Simulation summary

- orthorhombic ordered Sn₀.₁₂₅Ge₀.₁₂₅Si₀.₇₅ (Amm2), uniaxially strained by -1.6% along [010]: PBE energy difference ΔE with respect to the unstrained lattice 2.477 meV/atom, axial stress under uniaxial loading (tensile positive) -2.216 GPa
- rhombohedral SnI₂ (tin(II) iodide) (R3̄m): PBE0 calculated min. direct gap 2.924 eV; vs observed: SnI2 (layered 2H-PbI2 type (1T) monolayer, P-3m1): band gap = 2.9 eV (monolayer, film, scanning tunnelling spectroscopy)
- Al4Sb3N (P-43m): r2SCAN lowest ω_opt(Γ) (< 0 if imaginary) 79.12 1/cm
- cubic ThPdSn (F4̄3m): r2SCAN lowest ω_opt(Γ) (< 0 if imaginary) 126.5 1/cm
- monoclinic Ba₃HfTi₂O₉ (Cm): PBEsol lattice constant a 9.906 Å, cell length b 5.711 Å, lattice parameter c 7.003 Å, ρ_calc 6.960 g cm⁻³, mean nearest-neighbour distance 2.139 Å, β angle of the conventional unit cell 90.08 °
- orthorhombic ScBN₂ (Pna2₁): rev-vdW-DF2 direction-averaged hole mass mh (harmonic mean) 1.047 m_0
- rhombohedral SrSn₂As₂ (R3̄m), +1.6% equibiaxial strain in (0001), other strain components zero: MACE-MPA-0 (machine-learned potential) lowest ω_opt(Γ) (< 0 if imaginary) 51.58 1/cm
- trigonal ordered In₀.₇₅Ga₀.₂₅Te₀.₅Se₀.₅ (P3m1), -3.6% equibiaxial strain in (0001), other strain components zero: PBE+D3(BJ) energy difference ΔE with respect to the unstrained lattice 20.49 meV/atom, half-trace of the in-plane stress tensor (compression negative) -3.198 GPa
- monoclinic ordered Rb₀.₅Na₀.₅HO (Pm), +3% equibiaxial strain in (001): PBE strain component in the direction normal to (001) -1.428 %
- hexagonal ordered Zr₀.₅Ti₀.₅N (P6̄m2), +1.5% equibiaxial strain in (0001), other strain components zero: PET-OMAD-S (machine-learned potential) (remark: without LO-TO splitting) highest phonon wavenumber at q = 0 (without LO–TO splitting) 657 1/cm
- wurtzite cadmium telluride: MACE-MPA-0+D3(BJ) (machine-learned potential) isotropic shear modulus μ (Hill approximation) 10.26 GPa, Young's modulus (Voigt–Reuss–Hill average) 28.24 GPa, stiffness matrix element C11 52.58 GPa, stiffness matrix element C12 35.34 GPa, stiffness matrix element C13 25.44 GPa, stiffness matrix element C33 65.14 GPa; vs observed: CdTe (F-43m): shear modulus = 13.9 GPa (polycrystal), Young's modulus = 38 GPa (polycrystal, 298 K)
- trigonal NbSi₅C₆ (P3m1), +1.6% equibiaxial strain in (0001): GFN1-xTB (tight binding) DOS within ~0.4 eV of EF 0.299 states/eV per atom, energy difference ΔE with respect to the unstrained lattice 7.938 meV/atom, half-trace of the in-plane stress tensor (compression negative) 6.493 GPa
- orthorhombic Sc₅InN₆ (Cmmm), -2% equibiaxial strain in (001): PBEsol energy difference ΔE with respect to the unstrained lattice 13.68 meV/atom, half-trace of the in-plane stress tensor (compression negative) -9.877 GPa
- Ag4Bi (Ccce), at 0.5 GPa: r2SCAN mean atomic volume 21.3 Å3/atom
- Al2PAs (R3m), +1% uniaxial strain along [0001]: GW (G0W0@PBE) calculated bandgap energy 2.01 eV
- zinc-blende aluminum antimonide, -1.5% equibiaxial strain in (001): PBE0@PBE calculated min. direct gap 3.146 eV; vs observed: unstrained AlSb (F-43m): smallest direct gap = 2.3 eV (300 K)
- trigonal PbSi₃C₃Sn (P3m1): WC calculated bandgap energy 0.00 eV
- KBiO2 (R-3m), at 15 GPa: PBE volume change -14.38 %
- orthorhombic Ba₃Al₂Si₂ (Immm), -0.5% equibiaxial strain in (001): r2SCAN longest Al bond length in the first coordination shell 2.609 Å, strain component in the direction normal to (001) 0.332 %
- monoclinic Nb₂VN₃ (Cm), uniaxially strained by +1% along [001]: CHGNet 0.3.0 (machine-learned potential) mean atomic volume 10.4 Å3/atom
- La3Sn (Pm-3m): PET-MAD-S 1.6 (machine-learned potential) isotropic shear modulus μ (Hill approximation) 11.32 GPa, Young's modulus (Voigt–Reuss–Hill average) 31.29 GPa, stiffness matrix element C11 52.34 GPa, stiffness matrix element C12 40.30 GPa, stiffness matrix element C44 17.25 GPa, Poisson's ratio νH in the Hill approximation 0.382
- trigonal SnSi₅C₆ (P3m1), uniaxially strained by -1.5% along [0001]: GFN1-xTB (tight binding) calculated min. direct gap 2.713 eV
- rhombohedral InScO₃ (R3): MACE-MPA-0 (machine-learned potential) isotropic shear modulus μ (Hill approximation) 64.53 GPa, Young's modulus (Voigt–Reuss–Hill average) 166.0 GPa, stiffness matrix element C11 269.2 GPa, stiffness matrix element C12 109.8 GPa, stiffness matrix element C13 67.88 GPa, stiffness matrix element C33 175.8 GPa
- rhombohedral PbHgSSe (R3m), external pressure of 4 GPa: PBEsol volume change -5.251 %